Computed values

cubic barium zirconium oxide [Pm-3m]; PBE; crystal density 6.062 g/cc; mean nearest-neighbour (NN) spacing 2.291 Å; lattice parameter a 4.231 Å; mean distance d$_{avg}$ of the 5 nearest atoms from the Ba site 2.992 Å [expt.: density = 6.26 g/cm³ (cubic, theoretical (X-ray) density), a = 4.192 Å (cubic perovskite, powder, 300 K, X-ray diffraction)]
PdRu3Si4 [Amm2]; PBEsol; crystal density 8.205 g/cc; mean nearest-neighbour (NN) spacing 2.425 Å; lattice parameter a 2.907 Å; unit cell dimension b 7.007 Å; cell length c 10.37 Å; mean distance d$_{avg}$ of the 6 nearest atoms from the Ru site 2.482 Å
tetragonal ordered Hf$_{0.4}$Zr$_{0.6}$S$_{2}$ [I4/mmm]; PBE; crystal density 5.191 g/cc; mean nearest-neighbour (NN) spacing 2.699 Å; lattice parameter a 4.414 Å; cell length c 31.24 Å; mean distance d$_{avg}$ of the 4 nearest atoms from the S site 2.704 Å
BiScSTe2 [R3m]; r2SCAN+D3(BJ); crystal density 6.170 g/cc; mean nearest-neighbour (NN) spacing 2.876 Å; lattice parameter a 4.084 Å; cell length c 60.51 Å; mean distance d$_{avg}$ of the 6 nearest atoms from the Sc site 2.767 Å
rhombohedral InNa [R-3m]; PBE; crystal density 4.107 g/cc; mean nearest-neighbour (NN) spacing 3.370 Å; lattice parameter a 3.437 Å; cell length c 16.34 Å; minimum nearest-neighbour distance for In 3.370 Å [expt.: InNa (B32, Fd-3m): density = 4.7 g/cm³]
CsCl-type silver monochloride; r2SCAN; crystal density 6.094 g/cc; mean nearest-neighbour (NN) spacing 2.938 Å; lattice parameter a 3.393 Å; minimum nearest-neighbour distance for Ag 2.938 Å [expt.: AgCl (cerargyrite, Fm-3m): density = 5.56 g/cm³ (given as specific gravity)]
cubic O$_{6}$RbRu$_{2}$ [Fd-3m]; PBEsol; crystal density 5.040 g/cc; mean nearest-neighbour (NN) spacing 2.027 Å; lattice parameter a 10.04 Å; mean distance d$_{avg}$ of the 6 nearest atoms from the Ru site 1.893 Å
cubic Na$_{2}$O (sodium monoxide) [Fm-3m], +1.6% biaxial strain in the (110) plane; PBEsol; crystal density 2.383 g/cc; mean nearest-neighbour (NN) spacing 2.393 Å; shortest center-to-vertex distance in the Na coordination polyhedron 2.393 Å; maximum distance from Na to its first-shell neighbors 2.430 Å; strain perpendicular to the (110) plane -0.986 % [expt.: unstrained Na2O (fluorite, Fm-3m): density = 2.39 g/cm³ (X-ray)]